Crystal  Symmetry  System  Method  Remark  Result  experiment
MnSeO4  Cmcm  -1.5% biaxial strain in the (001) plane  HSE  -  net moment 0.83 μB/atom  -
PbCdSe2  P3m1  -  SevenNet-l3i5 (machine-learned potential)  -  energy of formation -0.52 eV/atom  -
C6H15Cl3CuN2O  Pna21  at 1 GPa  r2SCAN+D3(BJ)  -  volume 9.0 Å³/atom  C6H15Cl3CuN2O (Pna21) at ambient pressure: volume 9.76 Å³/atom (93 K, diffraction)
Mg2Hg2SSe3  No. 160  -  WC  doubtful: the gap is so narrow that the bands may be inverted  mean electron mass 0.05 m_e  -
ordered Ge1.5Si1.5C  No. 6  +1.5% biaxial strain in the (001) plane  r²SCAN  -  density of states within about 0.2 eV of the Fermi level 0.125 states/eV per atom; energy relative to the unstrained cell 5.060 meV/atom; mean in-plane stress, positive in tension 3.374 GPa  -
Ga3PAsSb  P3m1  -2% uniaxial strain along [0001]  r²SCAN  -  energy relative to the unstrained cell 4.155 meV/atom; uniaxial stress, positive in tension -2.726 GPa  -
Pu2O2Te  No. 164  -  HSE  -  largest spin moment on one atom 4.310 μB  -
C3H3N7S3  P-1  -  rVV10  doubtful  hole mass (harmonic mean over directions) 5.923 m_e  -
ZnGe3C2  P3m1  -  GGA-PBEsol  -  energy of formation 0.77 eV/atom  -
V2MoGe2  No. 127  -  rMS-RPBEl  -  volume 14.3 Å³/atom  -
InGaPAs  No. 25  +0.8% biaxial strain in the (001) plane  PET-OMAD-S (machine-learned potential)  -  volume 24.2 Å³/atom  -
LaYMnRh2  Pmmm  -  GGA-PBEsol  -  density of states within about 0.4 eV of the Fermi level 0.850 states/eV per atom; spin polarisation near the Fermi level -25.67 %; largest spin moment on one atom 3.430 μB  -
Fe5Ni6Al  No. 71  -0.75% uniaxial strain along [001]  EAM (force field)  -  volume 11.6 Å³/atom  -
bcc Fe  Im-3m  -2.4% uniaxial strain along [111]  LDA+SOC  -  net moment 2.02 μB/atom  unstrained Fe (Im-3m): saturation moment per atom 2.22 μB (ground state)
LaSc2Si4  No. 71  -  HSE  -  theoretical band gap 0.00 eV  -
CeAu4ZnGa  No. 129  -  PET-OMat-S (machine-learned potential)  -  highest zone-centre vibration of the computed cell 174.3 cm⁻¹; energy relative to the I-4m2 order -0.622 meV/atom  -
SnGe4Si7  No. 156  -  TASK  doubtful: the gap is so narrow that the bands may be inverted  hole mass (harmonic mean over directions) 0.204 m_e  -
Ge2Bi2Te5  No. 1  P1 order with 61% unlike pairs  r²SCAN  -  volume 33.3 Å³/atom  -
CsKI2O6  No. 6  -  HSE  -  shortest distance from K to its first shell of neighbours 2.925 Å; longest distance from K to its first shell of neighbours 3.731 Å  -
DyFe3B2  No. 191  +6.75% shear strain between [11-20] and [0001]  PET-OMat-S (machine-learned potential)  -  energy relative to the unstrained cell 19.12 meV/atom; shear stress 8.015 GPa  -
Cs2MoOCl5  No. 107  -  GGA-PBEsol  -  energy of formation -1.68 eV/atom  -
wurtzite-derived Zn2PN3  -  -1% biaxial strain in the (001) plane  PET-OMAD-S (machine-learned potential)  -  energy relative to the unstrained cell 2.527 meV/atom; mean in-plane stress, positive in tension -3.971 GPa  -
HfCoGa2  Cmcm  -  PBEsol+DMFT  -  largest lasting moment of a d shell in the paramagnet 0.114 μB; largest instantaneous moment of a d shell 1.397 μB; mass enhancement of the quasiparticles 1.202  -
CaMnAl6  No. 123  -  MACE-MPA-0 (machine-learned potential)  doubtful: it relaxed to a cell whose proportions differ from the given one's by over 8%  bulk modulus 71 GPa  -